Simulation summary

formula & space group & system & experiment & method & remark & ω$_{max}$(Γ) [cm⁻¹] \\
\hline
Li$_2$SiSe$_3$ & Imm2, orthorhombic & - & - & r2SCAN & without LO-TO splitting & 482 \\
Ag$_8$CuNi & Cmmm, orthorhombic & ε$_{biax}$ = +3% in the (001) plane & - & PET-OMAD-S (machine-learned potential) & without LO-TO splitting & 204 \\
zinc-blende SiGe & - & under uniaxial strain of +3.6% in the [001] direction & Si0.5Ge0.5 (diamond-type random alloy, Fd-3m): highest zone-centre phonon 490 cm⁻¹ (film, 300 K, Raman scattering) & PET-OMAD-S (machine-learned potential) & without LO-TO splitting & 399 \\
Ge$_3$Ga$_3$Sb$_3$SeS$_2$ & P31m, trigonal & under uniaxial strain of +2% in the [11$\bar{2}$0] direction & - & rVV10 & without LO-TO splitting & 264 \\